GFN1-xTB (tight binding) gives zinc-blende boron phosphide (-3.6% biaxial strain in the (111) plane) a mean atomic volume of 11 Å^3/atom. Measurements on unstrained BP (F-43m) find a volume of 11.77 Å³/atom (diffraction).
r2SCAN+SOC gives monoclinic Sn4SSe2Te in C2/m, #12 a mean atomic volume of 28 Å^3/atom.
PBEsol predicts that cubic Rb2MgCdF6 (rubidium magnesium cadmium fluoride) in Fm-3m, #225 (+1.5% biaxial strain in the (001) plane) has a mean atomic volume of 15 Å^3/atom.
LDA predicts that orthorhombic Al2B3N4P in Imm2, #44 has a mean atomic volume of 9 Å^3/atom.